Calculated properties

With r²SCAN, we obtain for Sc3Mn2PtGe3 in Amm2 (non-spin-polarized) an atomic volume of 16 Å3/atom. With WC, we obtain for Cr2O3 in Immm (spins parallel) an atomic volume of 10 Å3/atom. Measurements on Cr2O3 (R-3c) find a volume of 9.62 Å³/atom (diffraction).